DFT results

We ran HSE on SrCoO2 in #29 and found that its calculated bandgap is 2.9 eV.
Experiment gives AgSbO3 (Fd-3m) a band gap of 2.3 eV (powder, spectroscopic ellipsometry). When defect pyrochlore AgSbO3 is calculated with r²SCAN, the calculated bandgap is 0.9 eV.
When NiAuSn2Bi4 in P3 is calculated with r2SCAN+rVV10, the calculated bandgap is 0.0 eV.
We ran r²SCAN on SrSc2O2 in #1 (without spin polarization) and found that its calculated bandgap is 0.0 eV.